Computed values

cubic Ca2OsH6 (#225), (111) facet, 12.4 Å slab; PET-MAD-S 1.6 (machine-learned potential); surface energy σ: 0.64 J/m²
B19 TiPt (#51), Pt-site Zn, 1 in every 16 substituted; PBE; average DOS within approximately ±0.4 eV of the Fermi level: 1.015 states/eV per atom
monoclinic caustic soda, (010) facet, 10.1 Å slab; HSE06@PBE; calculated Eg: 4.33 eV
TiTaCo2Si2 (Pmn21); PBEsol; a-axis length: 3.637 Å; b-axis lattice constant: 6.107 Å; unit-cell edge length c: 6.891 Å; mass density: 8.740 g/cm^3; average distance from each atom to its closest neighbor: 2.367 Å; min. internuclear distance: 2.254 Å
cubic cobalt metal (#227), (111) facet, 13.2 Å slab; r2SCAN+rVV10; average DOS within approximately ±0.2 eV of the Fermi level: 0.921 states/eV per atom; spin polarization around the Fermi energy: -72.94 %; largest atomic spin magnetic moment: 2.085 Bohr magnetons
monoclinic PdTaNbS6 (#8), neutral vacancy on the S sublattice (site 1 of 6), 27-atom cell, chemical potentials of the pure elements; PBE (remark: doubtful: it includes the strain energy of another functional's geometry); E_f: 2.33 eV
Te2MoO9 (Cmmm); PBE; mass density: 4.927 g/cm^3; average distance from each atom to its closest neighbor: 1.905 Å; a-axis length: 5.399 Å; b-axis lattice constant: 16.19 Å; unit-cell edge length c: 3.818 Å; mean interatomic distance between tellurium and its 6 nearest neighbouring atoms: 1.913 Å
rhombohedral ordered Mg0.6Zn0.4O (#166), Mg-site Ag (site 1 of 2), 1 in every 12 substituted; PBE; a-axis length: 3.049 Å; unit-cell edge length c: 37.35 Å; mean distance between the dopant and its 6 nearest neighbours: 2.274 Å; relative variation of the volume per atom: 1.925 %
VTaNbC3 (P-1), neutral Ta vacancy, 24-atom cell, from the pure elements; PBEsol; E_f: 5.11 eV
Ir4C (Pm-3m); PET-OMat-S (machine-learned potential); formation energy per atom: 0.65 eV atom⁻¹
wurtzite MgO (P63mc), N substituting for O, 2.78% N; r2SCAN; a-axis length: 3.302 Å; unit-cell edge length c: 5.009 Å; mean distance between the dopant and its 4 nearest neighbours: 2.048 Å; relative variation of the volume per atom: 0.305 %
GeBi2Te4, 2D slab, at an in-plane biaxial strain of +1%; PBEsol; calculated largest eigenvalue gap in the neighborhood of the Fermi level: 0.288 eV; calculated E_LUMO − E_HOMO: 0.288 eV
monoclinic GaAl3PAs3 (#6); PBE0; calculated Eg: 2.84 eV
monoclinic TiSnSSe3 (#8), 2D slab, 2 ML; LDA; average DOS within approximately ±0.2 eV of the Fermi level: 0.230 states/eV per atom
NiAl, (110) film, about 10 Å thick, with Sn for the outermost Al; PBEsol; WF: 4.25 eV
TiVTe4 (P2/m), sheet, 1 layer; LDA; total magnetic moment per atom: 0.18 μ_B/atom
face-centered cubic palladium, (111) facet, 8.9 Å slab; WC (remark: doubtful: it includes the strain energy of another functional's geometry); surface energy σ: 1.70 J/m²; vs experimental value: Pd (fcc, Fm-3m): mean surface energy 2.1 J/m²
L12 Zr3Al; PBEsol; average DOS within approximately ±0.2 eV of the Fermi level: 0.753 states/eV per atom
low-temperature Na2Ti3Cl8, neutral vacancy on the Na sublattice (site 1 of 2), 26 atoms per supercell; PBEsol; calculated largest eigenvalue gap in the neighborhood of the Fermi level: 0.301 eV; calculated E_LUMO − E_HOMO: 0.000 eV
trigonal WMoS2Se2 (#156), S-site Br (site 1 of 4), 1 in every 12 substituted; r2SCAN+D3(BJ); a-axis length: 3.238 Å; unit-cell edge length c: 25.55 Å; mean distance between the dopant and its 3 nearest neighbours: 2.639 Å; relative variation of the volume per atom: 0.776 %
Cu4BN2Cl (P4/mmm); HSE06; calculated largest eigenvalue gap in the neighborhood of the Fermi level: 0.420 eV; calculated E_LUMO − E_HOMO: 0.420 eV
trigonal Cd3Mg3S4Se2 (#156); PBEsol; average volume per atom: 24.9 Å^3/atom
tetragonal Ti2WMoAl12 (#139); PBE; average DOS within approximately ±0.4 eV of the Fermi level: 0.336 states/eV per atom
monoclinic ordered Hf0.5Ti0.5O2 (#12); PBEsol; formation energy per atom: -3.31 eV atom⁻¹; vs experimental value: HfTiO4 (orthorhombic alpha-PbO2 type, disordered, Pbcn): formation enthalpy -2034 kJ/mol (powder, 298 K, oxide-melt solution calorimetry with tabulated oxide enthalpies)
rhombohedral cesium monoxide (#166), (11-20) facet, 8.5 Å slab; HSE06@PBE; CBM depth below vacuum: 1.26 eV; vs experimental value: Cs2O (R-3m): electron affinity 0.6 eV
Ga4TeSeS2, neutral Te antisite on the Se site in a sheet, 32 atoms per supercell; PBEsol; calculated largest eigenvalue gap in the neighborhood of the Fermi level: 1.303 eV; calculated E_LUMO − E_HOMO: 1.303 eV
rhombohedral In2GaAlAs4 (#160), neutral vacancy on the In sublattice (site 1 of 2), 32-atom cell, chemical potentials of the pure elements; r2SCAN (remark: doubtful); E_f: 3.51 eV
Ti2ZnSi (Pmmm); PET-OMat-S (machine-learned potential); formation energy per atom: -0.42 eV atom⁻¹
orthorhombic hafnium dioxide (#29), (100) facet, 10.6 Å slab; PBE; average distance from each atom to its closest neighbor: 2.016 Å; z_max − z_min of the slab's atomic positions: 10.28 Å; min. internuclear distance: 1.971 Å
AlGa5Se3S3, 2D slab; r2SCAN (remark: doubtful); ionization potential: 5.77 eV
TiS2, neutral S vacancy in a sheet, 48-atom cell; HSE06; calculated largest eigenvalue gap in the neighborhood of the Fermi level: 0.555 eV; calculated E_LUMO − E_HOMO: 0.166 eV; largest atomic spin magnetic moment: 0.155 Bohr magnetons
orthorhombic lanthanum orthotantalate; HSE06@PBE; calculated largest eigenvalue gap in the neighborhood of the Fermi level: 5.296 eV; calculated E_LUMO − E_HOMO: 5.296 eV